{"compound": "rutile GeO₂", "space_group": "P4₂/mnm, No. 136", "experiment": "volume = 9.21 Å³/atom (diffraction)", "method": "DFT-PBEsol", "volume [Å³/atom]": 10}
{"compound": "ordered Mg₀.₂₅Zn₀.₇₅O", "space_group": "P4̄m2, No. 115", "system": "+4.5% uniaxial strain along [110]", "method": "r2SCAN+rVV10", "volume [Å³/atom]": 12}
{"compound": "Li₄Fe₄As₃Bi", "space_group": "P4mm, No. 99", "system": "no spin", "method": "AM05", "volume [Å³/atom]": 15}
{"compound": "IrNi₅Cu₂Al₈", "space_group": "Cmmm, No. 65", "system": "-1.2% uniaxial strain along [100]", "method": "PET-OMat-S (machine-learned potential)", "volume [Å³/atom]": 13}
{"compound": "ordered WS₁.₂₅Se₀.₇₅", "space_group": "Pm, No. 6", "system": "-0.5% biaxial strain in the (001) plane", "method": "PET-OMAD-S+D3(BJ) (machine-learned potential)", "volume [Å³/atom]": 17}
{"compound": "CsNaNiF6", "space_group": "F-43m", "method": "MACE-MPA-0 (machine-learned potential)", "volume [Å³/atom]": 17}
{"compound": "ordered W₀.₅Mo₀.₅Te₂", "space_group": "P2₁/m, No. 11", "system": "+1.2% uniaxial strain along [100]", "method": "PBE+D3(BJ)", "volume [Å³/atom]": 24}
{"compound": "Fe3PtPd4Ni4", "space_group": "Pmm2", "method": "EAM (force field)", "volume [Å³/atom]": 13}
{"compound": "Mo2PS2", "space_group": "R-3m", "system": "at 1.5 GPa", "method": "PBE+D3(BJ)", "volume [Å³/atom]": 15}
{"compound": "WPdGe", "space_group": "P-62m", "method": "PET-OMAD-S (machine-learned potential)", "volume [Å³/atom]": 15}
{"compound": "ZrSiC2", "space_group": "P63mc", "method": "PET-OMAD-S (machine-learned potential)", "volume [Å³/atom]": 13}
{"compound": "Hf₆AlSiC₄", "space_group": "P6̄m2, No. 187", "method": "optB88-vdW", "volume [Å³/atom]": 15}
{"compound": "ordered Hf₀.₅Zr₀.₅O₂", "space_group": "I4₁/a, No. 88", "system": "+1% uniaxial strain along [001]", "method": "DFT-PBE", "volume [Å³/atom]": 12}
{"compound": "Mg2STe", "space_group": "P3m1", "method": "DFT-PBEsol", "remark": "doubtful", "volume [Å³/atom]": 27}
{"compound": "Zr₂NSe", "space_group": "R3̄m, No. 166", "method": "SevenNet-0 (machine-learned potential)", "volume [Å³/atom]": 16}
{"compound": "InGa2BN4", "space_group": "Pm", "method": "PET-OMAD-S (machine-learned potential)", "volume [Å³/atom]": 11}
{"compound": "NbW₃S₂Se₆", "space_group": "P3m1, No. 156", "system": "+2.4% biaxial strain in the (0001) plane", "method": "r2SCAN+D3(BJ)", "volume [Å³/atom]": 21}
{"compound": "1T-HfS₂", "space_group": "P3̄m1, No. 164", "method": "PBE+D3(BJ)", "volume [Å³/atom]": 22}
{"compound": "TiWO4", "space_group": "I-4m2", "system": "-0.75% biaxial strain in the (001) plane", "method": "DFT-PBEsol", "volume [Å³/atom]": 11}
{"compound": "BaPb₇Zn₄S₁₂", "space_group": "Pm, No. 6", "method": "DFT-PBE", "volume [Å³/atom]": 25}
{"compound": "Ge₃Hf₃N₈", "space_group": "P6̄, No. 174", "system": "+2% biaxial strain in the (0001) plane", "method": "PET-OMat-S (machine-learned potential)", "volume [Å³/atom]": 15}
{"compound": "InGaAlN₃", "space_group": "P3m1, No. 156", "system": "+1.5% biaxial strain in the (11-20) plane", "method": "SCAN", "volume [Å³/atom]": 10}
{"compound": "GeSi₂O₆", "space_group": "C222, No. 21", "system": "-1.2% biaxial strain in the (001) plane", "method": "rigid-ion Morse (force field)", "volume [Å³/atom]": 15}
{"compound": "LaScO₃", "space_group": "P6₃/mmc, No. 194", "system": "+1% uniaxial strain along [0001]", "experiment": "unstrained LaScO3 (Pnma): volume = 13.31 Å³/atom (diffraction)", "method": "MACE-MPA-0 (machine-learned potential)", "volume [Å³/atom]": 15}